At the hybrid DFT (HSE06) level, ordered AlSb0.5As0.5 [#65] (1:1 superlattice) shows a cell volume per atom of 27 Å³ per atom.

According to PET-OMat-S (machine-learned potential), Sc2HfTl [P4/mmm] has a cell volume per atom of 23 Å³ per atom.

At the vdW-DF level, Rb2Sn2AsBi [P3m1] shows a cell volume per atom of 41 Å³ per atom.

According to MACE-MPA-0 (machine-learned potential), MgIr2Sn2 [#59] has a cell volume per atom of 19 Å³ per atom.

Measurements on SrMoO4 (I41/a) find a volume of 14.64 Å³/atom (298 K, diffraction). At the DFT (r2SCAN) level, scheelite-type SrMoO4 [I41/a] shows a cell volume per atom of 15 Å³ per atom.

At the DFT-PBEsol level, Ag3Au3Sn2 [Pmm2] (1 + 1 superlattice) shows a cell volume per atom of 18 Å³ per atom.

According to DFT (r2SCAN), CuPdAu2Ni2Sn4 [#156] (1:1 superlattice) has a cell volume per atom of 18 Å³ per atom.

At the DFT-PBEsol level, WFeCo4 [#216] shows a cell volume per atom of 11 Å³ per atom.